Task: estimate the PBE0 result for KCu3S2 (space group #12).
Answer: volume 18.3 Å³/atom
Measurements on KCu3S2 (C2/m) find a volume of 18.23 Å³/atom (diffraction).